{"compound": "ordered CdS₀.₅Se₀.₅", "space_group": "R3m, #160", "method": "PBE+D3", "volume [Å³/atom]": 27.2}
{"compound": "CuAu-ordered Ga₀.₅In₀.₅Sb", "method": "PET-OMAD-S (machine-learned potential)", "volume [Å³/atom]": 31.5}
{"compound": "wurtzite GaAs", "observed": "GaAs (F-43m): volume 22.59 Å³/atom (diffraction)", "method": "PET-OMat-S (machine-learned potential)", "volume [Å³/atom]": 23.8}
{"compound": "InGaS3", "space_group": "C2/m", "system": "+1% biaxial strain in the (100) plane", "method": "PET-OMat-S (machine-learned potential)", "volume [Å³/atom]": 22.7}
{"compound": "SnCdO₃", "space_group": "R32, #155", "system": "(0001) biaxial strain, ε = -1.5%", "method": "MACE-MPA-0 (machine-learned potential)", "volume [Å³/atom]": 13.2}
{"compound": "In5PSb4", "space_group": "R3m", "method": "PET-OMAD-S (machine-learned potential)", "volume [Å³/atom]": 32.6}
{"compound": "CuRu₃", "space_group": "Pmm2, #25", "method": "r2SCAN+rVV10", "volume [Å³/atom]": 13.1}
{"compound": "ordered Sn₀.₄Ge₀.₆S₀.₂Se₀.₈", "space_group": "Cm, #8", "method": "PET-OMat-S (machine-learned potential)", "volume [Å³/atom]": 25.2}
{"compound": "WMgSr₂S₆", "space_group": "I4/m, #87", "method": "vdW-DF-C09", "volume [Å³/atom]": 21.6}
{"compound": "CoPdSi₂", "space_group": "P2₁/m, #11", "method": "GGA-PBE", "volume [Å³/atom]": 13.4}
{"compound": "CoGaO₃", "space_group": "Pm3̄m, #221", "method": "SevenNet-l3i5 (machine-learned potential)", "volume [Å³/atom]": 10.1}
{"compound": "Sr3Mg3N4", "space_group": "P2/m", "method": "GGA-PBE", "volume [Å³/atom]": 18.7}
{"compound": "Zn₅HgS₅Te", "space_group": "P3m1, #156", "method": "Stillinger-Weber (force field)", "volume [Å³/atom]": 21.9}
{"compound": "ReBa₃H₇", "space_group": "P6₃/mmc, #194", "method": "GGA-PBEsol", "volume [Å³/atom]": 17.8}
{"compound": "Nb₂Ta₂CN₃", "space_group": "I4/mmm, #139", "method": "r²SCAN", "volume [Å³/atom]": 10.8}
{"compound": "Zr2Nb3C2N3", "space_group": "R3m", "system": "at 3 GPa", "method": "GGA-PBEsol", "volume [Å³/atom]": 11.1}
{"compound": "BVO4", "space_group": "Cmmm", "method": "GGA-PBEsol", "volume [Å³/atom]": 8.2}
{"compound": "NaCl-type TmN", "observed": "volume 13.90 Å³/atom (diffraction)", "method": "SCAN", "volume [Å³/atom]": 13.8}
{"compound": "Zn₄CuMn₃", "space_group": "Im3̄m, #229", "method": "SevenNet-0 (machine-learned potential)", "volume [Å³/atom]": 13.7}
{"compound": "Zn₅Ni₇B₃", "space_group": "Pmma, #51", "method": "GGA-PBE", "volume [Å³/atom]": 10.7}
{"compound": "B4Al2N5P", "space_group": "P3m1", "method": "LDA", "volume [Å³/atom]": 8.2}
{"compound": "PbTiO3", "space_group": "Amm2", "observed": "PbTiO3 (P4mm): volume 12.66 Å³/atom (90 K, diffraction)", "method": "LDA", "volume [Å³/atom]": 11.9}
{"compound": "Sn₂TiSSe₅", "space_group": "P3m1, #156", "system": "+1.5% strain applied along the [112̄0] axis", "method": "PBE+D3(BJ)", "volume [Å³/atom]": 23.6}
{"compound": "TaInAg₂O₅", "space_group": "P4mm, #99", "method": "PW91", "volume [Å³/atom]": 15.0}